Simulation summary

According to r2SCAN+rVV10, wurtz-stannite AgCd$_2$GaS$_4$ has a density-of-states mass of the electrons of 0.17 mₑ, a density-of-states mass of the holes of 1.49 mₑ, an electrons' least distance to the next band, among the states near their edge of 1.38 eV, an electron mass in the lightest direction of 0.17 mₑ, an electron mass in the heaviest direction of 0.18 mₑ and a distance from the electrons' edge to the other spin's of 0.00 eV.

According to r2SCAN+rVV10, NdBiO$_2$Cl$_2$ in P4/nmm has a mean surface energy of the equilibrium shape of 0.48 J/m², a share of the equilibrium shape on its main form of face of 64 %, a flatness of the equilibrium shape of 3.42, an elongation of the equilibrium shape of 1, a sphericity of the equilibrium shape of 0.71 and a formation energy of a 5 nm particle of -2.377 eV per atom.

At the r2SCAN meta-GGA level, SrCeIr$_4$Ge$_4$ in P4/mmm (remark: the magnetic order is undecided) shows a largest atomic moment of 0.97 μB, a magnetisation of 0.00 T, a size of the spin polarisation at Fermi level of 0.00 % and a lead of parallel spins over the best other order of -3 meV per magnetic atom.

At the r2SCAN meta-GGA level, PbOs2O6 in P-31m shows an elongation of the equilibrium shape of 1, a flatness of the equilibrium shape of 2.21, a mean surface energy of the equilibrium shape of 0.66 J/m², a formation energy of a 5 nm particle of -1.082 eV per atom, a sphericity of the equilibrium shape of 0.84 and a share of the equilibrium shape on {0001} of 35.2 %.

At the derived from a search for surface states (r2SCAN) level, tetragonal Sr$_2$ZnMoO$_6$ (remark: may differ on a face or cut of like energy) shows a share of the crystal's semilocal gap that the face keeps of 81 %.

At the r2SCAN meta-GGA level, ScCoAl in Amm2 shows an elongation of the equilibrium shape of 1.07, a flatness of the equilibrium shape of 1, a mean surface energy of the equilibrium shape of 1.724 J/m², a formation energy of a 5 nm particle of -0.232 eV per atom and a sphericity of the equilibrium shape of 0.96.

According to r2SCAN meta-GGA, Mg$_2$InPN$_4$ in Pc has a net moment of 0.00 μB per atom.

At the G0W0 with spin-orbit coupling level, CdZn$_7$P$_8$Se$_8$S$_{16}$ in C2 shows a computed band gap of 3.00 eV.

At the r2SCAN meta-GGA level, Ba$_4$IrO$_6$ in R-3c shows a density of 7.25 g/cm³, an energy above competing phases of -9 meV/atom and a cohesive energy of 5.32 eV/atom.

According to r2SCAN meta-GGA, the (102) facet of Ba$_8$Ta$_7$ReO$_{16}$N$_8$ in P4mm has a surface energy of 1.34 J/m².

According to DD-r2SCANH with spin-orbit coupling, wurtsalt ZnZrN$_2$ has a computed band gap of 3.33 eV.

At the r2SCAN meta-GGA level, the (10-10) facet of Zr$_2$N$_2$S in P6$_3$/mmc shows a surface energy of 1.25 J/m².

According to r2SCAN+rVV10, a neutral Cd vacancy in Cd$_2$Si$_2$AsP$_3$ in P-4 has a change of the net moment by a vacancy of 1.9 μB.

According to r2SCAN meta-GGA, Fe$_2$CoSn$_3$ in Cmmm has a largest atomic moment of 2.69 μB, a magnetisation of 0.71 T, a size of the spin polarisation at Fermi level of 29 % and a lead of parallel spins over the best other order of 8 meV per magnetic atom.

According to vdW-DF-cx, the (0001) surface of Nb2CSe2 in P-3m1 has a surface energy of 0.21 J/m².

At the r2SCAN meta-GGA level, Sr$_3$Cu$_2$Sc$_2$O$_5$S$_2$ in I4/mmm shows an electronic permittivity by r2SCAN of 5.09.

According to G0W0@r2SCAN, rhombohedral LaGaO$_3$ has a computed band gap by G0W0 of 6.04 eV. When LaGaO3 (Pnma) is measured, the band gap is 4.4 eV.

At the r2SCAN+rVV10 level, BiIrSe in P213 shows an energy of the cheapest swap of two unlike atoms of 4.41 eV.

At the r2SCAN meta-GGA level, the (100) facet of CuAu$_6$In$_2$ in P4$_2$/mnm shows a surface energy of 0.85 J/m².

At the r2SCAN+U level, Bi$_4$Cu$_3$V$_2$O$_{14}$ in P-1 shows a shear modulus of 32 GPa and a Young's modulus of 82 GPa.

At the r2SCAN meta-GGA level, the (103) facet of SrCu$_2$As$_2$ in I4/mmm shows a surface energy of 0.40 J/m².

According to r2SCAN meta-GGA, AcAu2Cd4 in P42/mnm has an energy of formation of -0.47 eV per atom.

At the r2SCAN meta-GGA level, VFeCoGa in F-43m shows an energy of formation of -0.24 eV per atom.

According to r2SCAN meta-GGA, LuWN2 in Pnma has a net moment of 0.00 μB per atom.

According to r2SCAN+rVV10, BaHo2O4 in Pnma has a bulk modulus of 134 GPa.

At the HSE06 hybrid DFT level, Cu$_2$InGaSe$_4$ in I-4 shows a net moment of 0.00 μB per atom.

At the r2SCAN meta-GGA level, the (1-22) facet of NaLi$_3$Nb$_8$O$_{22}$ in P1 shows a surface energy of 0.93 J/m².

At the RPBE level, the (101) facet of AcIr$_2$Ga$_4$ in Pnma shows an adsorption energy of H by RPBE of -0.552 eV, an adsorption energy of CO by RPBE of -1.76 eV and an adsorption energy of H less that of CO by RPBE of 1.21 eV.

According to r2SCAN meta-GGA, the (111) facet of A15 Ti$_3$Ir (remark: on (111), with the saddle 0.90 eV below the gas) has a barrier to splitting gaseous H2O in r2SCAN of 0.00 eV.

At the r2SCAN+rVV10 level, the (110) facet of defect chalcopyrite ZnIn$_2$Te$_4$ (remark: may be polar) shows a surface energy of 0.54 J/m².

According to r2SCAN+rVV10, Ti$_5$CuSb$_3$ in P6$_3$/mcm has a mean energy of a set of vacancies of 1.46 eV.

At the r2SCANh level, AgCuHgSnSe4 in I-4 shows a volume of 26.2 Å³ per atom.